DFT results

1. gray tin (Sn): revPBE atomic volume 37.4 A^3/atom [observed: volume 34.19 Å³/atom (diffraction)]
2. DyFe3Ga9 (C2/m, No. 12): GGA-PBE atomic volume 15.4 A^3/atom
3. TiVGe4 (F222), -0.8% biaxial strain in the (001) plane: LDA atomic volume 14.3 A^3/atom
4. HfGeTe4 (Cmc2_1, No. 36), (010) plane strained biaxially by +1.5%: rev-vdW-DF2 atomic volume 30.7 A^3/atom [observed: unstrained HfGeTe4 (Cmc21): volume 29.03 Å³/atom (290 K, diffraction)]
5. trigonal Se, (0001) plane strained biaxially by +1%: PET-OMat-S+D3(BJ) (machine-learned potential) atomic volume 25.7 A^3/atom [observed: unstrained Se (P3121): volume 27.26 Å³/atom (diffraction)]
6. ordered Sn0.5Ge0.5Se (R-3m, No. 166), (0001) plane strained biaxially by -0.5%: GGA-PBE atomic volume 25.3 A^3/atom
7. Pb2CdF6 (I4/mmm): GGA-PBE atomic volume 16.2 A^3/atom
8. K4InTaCl12 (R-3m): PET-OMAD-S+D3(BJ) (machine-learned potential) atomic volume 25.7 A^3/atom
9. ordered YAl0.5In0.5N2 (R3m, No. 160): GGA-PBEsol atomic volume 12.4 A^3/atom
10. CdF2 (P3_121, No. 152): GGA-PBEsol atomic volume 13.0 A^3/atom [observed: CdF2 (Fm-3m): volume 13.03 Å³/atom (diffraction)]
11. PtCu3Sn4 (P2/m): PET-OMat-S (machine-learned potential) atomic volume 19.8 A^3/atom
12. CuNi2O3 (C2/m, No. 12), uniaxially strained by -1.6% along [001]: SevenNet-l3i5 (machine-learned potential) atomic volume 9.4 A^3/atom